Calculated properties

Formula, Space group, System, lab value, Method, Highest principal lattice thermal conductivity (LTC) at room temperature from an r2SCAN phonon BTE calculation [W m-1 K-1], "Average lattice thermal conductivity κL at room temperature without isotope scattering (Boltzmann transport equation, r2SCAN) [W m-1 K-1]", Proportion of heat-carrying phonon scattering due to four-phonon interactions in an r2SCAN BTE calculation at room temperature [%], "Phonon mean free path at 50% cumulative lattice thermal conductivity at room temperature (BTE, r2SCAN) [nm]", Phononic thermal conductivity κph parallel to the crystallographic a axis at room temperature from the BTE at the r2SCAN level [W m-1 K-1], "Lattice thermal conductivity along the b axis at room temperature (BTE, r2SCAN) [W m-1 K-1]"
SnS, Ama2, temperature: 300, "SnS (Pnma): thermal conductivity = 1.918 W/(m K) (polycrystal, 99% dense, 323 K, total conductivity from thermal diffusivity)", r2SCAN+rVV10, 2.18, 1.57, 12.4, 6.8, 2.18, 0.84